DFT results

1. rock salt titanium mononitride: HSE06+D3 heat of formation -1.99 eV atom⁻¹ [experiment: formation enthalpy -334 kJ/mol]
2. GdScO3 in Pnma, on the r2SCAN+D3 structure: DFT-HSE06 (remark: on the structure from r²SCAN+D3, of the electrons alone, at long wavelengths) index of refraction 2.05, birefringence magnitude 0.0490 [experiment: GdScO3 (Pnma): refractive index 2.17 (film, ellipsometry at 400 nm)]